Computed values

Be2ZnO3 in Cmc21, #36, (0 1 0) face
functional: r2SCAN
ionization energy: 6.8 eV

InPS4 in C2/m, #12
functional: r2SCAN+rVV10
volume: 23 Å3/atom
expt.: InPS4 (I-4): volume = 23.87 Å³/atom (diffraction)

Cu4PdPr in F-43m, #216
functional: r2SCAN
remark: 4f moments left out
net spin moment: 0.0 μB/atom

ZnPb4F10 in Fmm2, #42
functional: r2SCAN
ρ_calc: 7.72 g/cm³
energy relative to competing phases: 12 meV per atom
E_coh: 3.99 eV per atom

MoS2, doped with 10^19.78 cm⁻³ Nb, grown at 400 °C with anion share 0.3
functional: our DFT code (r2SCAN)
log10 of the hole concentration in cm⁻³: 19.78
supersaturation Δμ: 0.0696 eV

LiPaO3 in Pm-3m, (210) surface, another cut
functional: r2SCAN
remark: perhaps lowered by a distortion
E_surf: 0.6 J m-2

AlB2-type Al2Th, (10-11) face
functional: PBE
E_surf: 1.3 J m-2

Si, doped with 10^18.4 cm⁻³ Ga, grown at 850 °C
functional: HSE (25% exact exchange in Si, 33% in Ge) defect energies in mass action
log10 of the hole concentration in cm⁻³: 18.20
supersaturation Δμ: -0.379 eV

SiGeO4 with the STF topology at 320 K and 2 bar, 5% Cl2/N2 feed gas
functional: VASP (rev-vdW-DF2)
selectivity: 137

InAs, doped with 10^19.7 cm⁻³ Zn, grown at 800 °C with anion share 0.5 and 10^−2.5 bar of hydrogen, annealed at 375 °C
functional: our DFT code (r2SCAN)
log10 of the hole concentration in cm⁻³: 19.70
log₁₀ of the charge carried by compensating defects in e per cm³: 16.06
log10 of the solubility limit in cm⁻³: 20.50
supersaturation Δμ: -0.315 eV

1.4 µm of AlInAs2, doped to 3e16 cm⁻³
functional: VASP (mBJ)
reverse breakdown voltage V_BR: 44.3 V
common logarithm of the tunnelling current at the onset of breakdown: -12.8 A/cm²
E_th for electron-initiated impact ionization: 3.06 eV
electron drift velocity at the breakdown field: 0.478 10⁷ cm/s
electric field for a hole ionisation coefficient of 10⁴ cm⁻¹: 0.511 MV/cm

Ba3MgS3Cl2 in P63/mcm
functional: r2SCAN+rVV10
ρ_calc: 4.12 g/cm³
energy relative to competing phases: 102 meV per atom
E_coh: 4.63 eV per atom

Ge:Ga ([Ga] = 10^20.5 cm⁻³) grown at 900 °C
functional: our DFT code (r2SCAN)
remark: an upper limit
log₁₀ of the charge carried by compensating defects in e per cm³: 12

Ga2SnO4Cl2 in C2/m
functional: r2SCAN+rVV10, averaged at 300 K
mean hole effective mass m_h*: 7.72 m₀

KSrYF6 in Imm2
functional: r2SCAN
ρ_calc: 3.92 g/cm³
E_coh: 5.41 eV per atom

TiO2-II in Pbcn, element: Ti
functional: PBEsol+U+V
mean U_LR: 6.21 eV
mean extended Hubbard parameter V for metal–ligand pairs (linear response): 1.32 eV
PBEsol+U+V d-orbital weight at the VBM: 4 %

orthorhombic perovskite strontium hafnate in Pnma, #62
functional: r2SCAN
electronic part of the relative permittivity at the r²SCAN level: 4.08

Li2Cs2SiO4 in P-1, #2
functional: r2SCAN
volume: 18 Å3/atom

Pd2Ba2P2H in P21, #4
functional: r2SCAN
calculated energy gap: 0.0 eV

FePbO3 in R3, #146
functional: r2SCAN+U
net spin moment: 0.0 μB/atom

KVO3·H2O in P21
functional: r2SCAN
calculated lowest direct bandgap: 3.54 eV

zinc-blende aluminum phosphide in F-43m, #216
functional: r2SCAN
enthalpy of formation: -0.7 eV per atom
expt.: formation enthalpy = -39.8 kcal/mol (298 K)

AgNi2MgY3 in Pmmn, #59
functional: r2SCAN
remark: the magnetic order is undecided
net spin moment: 0.1 μB/atom

Pd4P in Cmmm, (100) surface
functional: r2SCAN
work function φ: 4.7 eV

crystal of AlN grown at anion share 1 and a temperature of 1300 °C, with magnesium doping of 10^16 per cm³
functional: VASP (PBEsol with hybrid band edges)
acceptor ionisation energy: 1.22 eV

TiN: the TiN(001) surface with 3 Al added and 1 N removed, structure 176cf2
functional: our DFT code (PBEsol)
energy relative to the initial configuration: 2.58 eV

PtLa2CaGe2 in P21/m, #11, (1 0 -1) face
functional: r2SCAN
E_surf: 0.7 J m-2

Zn2EuP2 in P-3m1, #164
functional: r2SCAN
enthalpy of formation: -0.9 eV per atom

TaCu3Te2Se2 in Cmm2, #35
functional: HSE06 with spin-orbit coupling
minimum direct gap minus fundamental gap from HSE06 with spin-orbit coupling: 0.63 eV
E_g(HSE06) − E_g(HSE06+SOC): 0.09 eV

AgBaP in P63/mmc, #194, (10-11) face
functional: r2SCAN
E_surf: 0.7 J m-2

β-magnesium molybdate
functional: r2SCAN
stabilization energy due to electron self-trapping: 0.89 eV
depth of the electron polaron state below the conduction band minimum: 2.02 eV
depth of the small electron polaron state localised on molybdenum: 2.02 eV

Ga3Ni3Ge4 in Im-3m, #229, compare: mixture
functional: BEEF-vdW
BEEF-vdW formation energy: -0.155 eV per atom
formation energy uncertainty from the BEEF-vdW ensemble: 0.117 eV per atom
ensemble error estimate for the energy with respect to the mixture of competing phases: 58 meV per atom
fraction of the ensemble in which it is lower in energy than the mixture of competing phases: 8 %